Calculated properties

Experiment gives Bi12TiO20 (I23) a band gap of 3.1 eV (optical absorption edge). Calculations on sillenite Bi12TiO20 (using the r²SCAN-relaxed structure) with r²SCANh yield a theoretical band gap of 3.52 eV.
With r²SCAN+rVV10, we obtain for ZrSeS (space group P3m1, no. 156) a lattice constant a of 3.731 Å and a lattice constant c of 6.029 Å.